{"compound": "TiCrO4(010) slab", "space_group": "Cmmm, No. 65", "system": "film thickness 9.7 Å", "method": "SevenNet-0 (machine-learned potential)", "γ_surf [J/m2]": 0.30}
{"compound": "B1 magnesium monoxide(001) slab", "system": "film thickness 16.8 Å", "method": "PBE+D3", "VBM depth below vacuum [eV]": 5.09, "experiment": "MgO (Fm-3m): ionisation energy = 9.1 eV (UPS)"}
{"compound": "PbCdSeTe(11-20) slab", "space_group": "R3m, No. 160", "system": "film thickness 6.5 Å", "method": "HSE", "calculated band gap E_g [eV]": 2.28}
{"compound": "MgCdSe2", "space_group": "P3m1", "system": "(11-20) surface, 4.3 Å film", "method": "GGA-PBEsol", "VBM depth below vacuum [eV]": 6.22}
{"compound": "Ga2SeS", "space_group": "R3m, No. 160", "system": "two-dimensional structure, layer count 1", "method": "LDA", "E_f [eV atom⁻¹]": -0.63}
{"compound": "dimagnesium silicate (Mg2SiO4)", "space_group": "I4_1/amd, No. 141", "system": "gallium substituting for silicon, 1 out of 4", "method": "PBE0", "calculated widest gap in the density of states around E_F [eV]": 5.615, "calculated occupied-unoccupied gap [eV]": 0.000, "total spin moment m_s of the cell [Bohr magnetons]": 1, "maximum atom-resolved spin moment [Bohr magnetons]": 0.202, "experiment": "undoped Mg2SiO4 (forsterite, Pnma): band gap = 8.8 eV (298 K, approximate value)"}
{"compound": "Hg4STe3", "space_group": "Pmm2, No. 25", "system": "neutral interstitial hydrogen, 32-atom supercell", "method": "r2SCAN+D3(BJ)", "calculated occupied-unoccupied gap [eV]": 0.000}
{"compound": "KIn2Ga2(100) slab", "space_group": "I4/mmm, No. 139", "system": "film thickness 11.5 Å", "method": "r²SCAN", "remark": "doubtful: it includes the strain energy of another functional's geometry", "γ_surf [J/m2]": 0.53}
{"compound": "alpha-molybdic anhydride", "space_group": "Pnma, No. 62", "method": "vdW-DF2", "electron band mass [m0]": 1.11}
{"compound": "2H-SiC", "space_group": "P63mc", "system": "neutral Si-on-C antisite, 36-atom cell, C-rich", "method": "GGA-PBE", "remark": "doubtful: it includes the strain energy of another functional's geometry", "formation enthalpy [eV]": 5.02}
{"compound": "ZnAl6", "space_group": "R-3m, No. 166", "system": "gallium substituting for aluminum (site 1 of 3), 1 out of 24", "method": "LAK", "electronic density of states near the Fermi level (within about 0.4 eV) [states/eV per atom]": 0.314}
{"compound": "chalcopyrite zinc silicon diarsenide(110) slab", "space_group": "I-42d, No. 122", "system": "film thickness 7.9 Å", "method": "rSCAN", "electron affinity [eV]": 4.63}
{"compound": "α-GeSe", "space_group": "Pnma", "system": "sheet, 2 layers", "method": "HSE06@PBE", "electron affinity [eV]": 3.33, "experiment": "GeSe (Pnma): electron affinity = 4.27 eV (ionisation energy less the band gap)"}
{"compound": "Mn2PAsS6", "space_group": "Cm, No. 8", "system": "two-dimensional structure, layer count 1", "method": "r²SCAN", "magnetic moment [μB per atom]": 0.80}
{"compound": "BiSb5Te9", "space_group": "Cm, No. 8", "system": "two-dimensional structure, N = 2 layers", "method": "PBEsol+D3(BJ)", "VBM depth below vacuum [eV]": 4.78}
{"compound": "In4P3As", "space_group": "R3m, No. 160", "method": "GGA-PBE", "unit-cell edge length a [angstrom]": 4.245, "cell parameter along the c axis [angstrom]": 41.58}
{"compound": "wurtzite SnC", "space_group": "P63mc", "method": "GGA-PBEsol", "calculated band gap E_g [eV]": 1.11}
{"compound": "Co2NiRuSi8", "space_group": "P4/mmm, No. 123", "method": "GGA-PBEsol", "remark": "doubtful: it includes the strain energy of another functional's geometry", "E_f [eV atom⁻¹]": -0.46}
{"compound": "c-elemental silicon(111) slab", "system": "15.8 Å layer with hydrogen surface passivation", "method": "GGA-PBEsol", "remark": "doubtful: it includes the strain energy of another functional's geometry", "γ (relative to bulk and molecular H2) [J/m2]": 0.148}
{"compound": "GeSi13", "space_group": "R3m, No. 160", "system": "neutral silicon vacancy defect (site 9 of 13), 42-atom supercell", "method": "WC", "remark": "doubtful", "total spin moment m_s of the cell [Bohr magnetons]": 0.108, "maximum atom-resolved spin moment [Bohr magnetons]": 0.025}
{"compound": "CdO", "space_group": "P42/mnm", "system": "(001) surface, 3.6 Å film", "method": "CHGNet 0.3.0 (machine-learned potential)", "γ_surf [J/m2]": 0.62, "experiment": "CdO (Fm-3m): mean surface energy = 0.5 J/m² (rough surface enthalpy from heat of dissolution of powder, heat of solution calorimetry)"}
{"compound": "sinoite (disilicon dinitride oxide)", "method": "GGA-PBE", "calculated widest gap in the density of states around E_F [eV]": 5.050, "calculated occupied-unoccupied gap [eV]": 5.050}
{"compound": "α-trisilicon tetranitride", "system": "aluminum substituting for silicon (site 2 of 2), 1 out of 12", "method": "PBEsol+D3(BJ)", "remark": "doubtful", "total spin moment m_s of the cell [Bohr magnetons]": 0.431, "maximum atom-resolved spin moment [Bohr magnetons]": 0.028}
{"compound": "nickel monosilicide (NiSi)", "system": "thin (100)-oriented layer, ~8 Å thick", "method": "LDA", "electronic density of states near the Fermi level (within about 0.2 eV) [states/eV per atom]": 0.556}